Computed values

| Crystal | Symmetry | Method | Formation energy [eV/atom] | experiment |
|---|---|---|---|---|
| CsRe(PO4)2 | P-3, #147 | DFT-r2SCAN | -2.2 | - |
| LiMgGaH6 | P1 | DFT-PBEsol | -0.1 | - |
| ν-dysprosium orthoborate | P-1, #2 | DFT-r2SCAN | -3.4 | - |
| AuSn2 | Pa-3, #205 | DFT-r2SCAN | -0.1 | AuSn2 (Pbca): formation enthalpy -42.61 kJ/mol (solution calorimetry) |
| RbLiTeO3 | R3, #146 | DFT-PBE | -1.5 | - |
| scheelite-type potassium tetraoxoruthenate(VII) | - | r2SCAN+rVV10 | -1.2 | - |
| KBiThS4 | Pmc21, #26 | r2SCAN+rVV10 | -1.5 | - |
| Li2ZrTeO6 | R3, #146 | r2SCAN+rVV10 | -2.4 | - |
| LiCrBr3 | R3c | r2SCAN+rVV10 | -1.2 | - |
| Na2Mn3O4 | C2/m | r2SCAN+rVV10 | -1.7 | - |
| ThZrN2 | R-3m, #166 | DFT-r2SCAN | -1.8 | - |
| Cs6RbTlO4 | P3m1 | r2SCAN+rVV10 | -1.2 | - |